According to mBEEF, BaCu2EuF2Se2 [P4mm] ((001) in-plane biaxial strain of +2%) has a total magnetic moment per atom of 0.88 μB/atom.

At the WC level, Fe6PdPt [Fm-3m] shows a total magnetic moment per atom of 2.05 μB/atom.

At the r2SCAN level, NaPuCO5 [P63/mmc] (+2.4% biaxial strain in the (11-20) plane) shows a total magnetic moment per atom of 0.38 μB/atom.

At the r2SCAN level, Sr2IrInO6 [C2/m] (-0.75% biaxial strain in the (001) plane) shows a total magnetic moment per atom of 0.20 μB/atom.

According to OFR2, IrMnNiTa [Pmmm] has a total magnetic moment per atom of 0.54 μB/atom.

In the lab, unstrained CrO8RbS2 (P-3) shows a saturation moment per atom of 0.25 μB (powder, 1.8 K, magnetisation against field). At the r2SCAN level, CrO8RbS2 [P-3] (shear strain of +3.6% between the [0001] and [1-100] directions) shows a total magnetic moment per atom of 0.25 μB/atom.

At the r2SCAN level, MnNi6Rh [Fmmm] shows a total magnetic moment per atom of 1.10 μB/atom.

According to PBEsol, BiNTe2U2 [P-4m2] has a total magnetic moment per atom of 0.80 μB/atom.

According to HSE03, Pd2Ni [I4/mmm] (spins alternating (001) planes) (remark: doubtful: the run may have ended in a false, metastable or unconverged electronic or spin state) has a total magnetic moment per atom of 0.00 μB/atom.

According to PBEsol, Ti4CoCu8Al3 [P4/mmm] (at 8 GPa) has a total magnetic moment per atom of 0.19 μB/atom.

According to PBEsol, CrFe2Ru [P4/mmm] (remark: doubtful) has a total magnetic moment per atom of 0.40 μB/atom.

At the LDA level, trirutile NiO6Ta2 shows a total magnetic moment per atom of 0.22 μB/atom.

According to BEEF-vdW, Ag2CoRu2 [R3m] has a total magnetic moment per atom of 0.29 μB/atom.

According to PBEsol+SOC, Pt2Co3Ni2Al7 [P2/m] has a total magnetic moment per atom of 0.12 μB/atom.

At the r2SCAN+rVV10 level, Ni5Pd [P4/mmm] shows a total magnetic moment per atom of 0.66 μB/atom.

At the r2SCAN level, MnO6RuSr2 [P4/mbm] (remark: doubtful) shows a total magnetic moment per atom of 0.59 μB/atom.